Zn3(AsO4)2 (P21/c): theory against experiment

### Volume
| source | value | notes |
|---|---|---|
| r2SCAN+rVV10 | 12.99 Å³/atom | calculated |
| HSE06 | 13.51 Å³/atom | calculated |
| r2SCAN | 13.23 Å³/atom | calculated |
| measured | 13.25 Å³/atom | diffraction |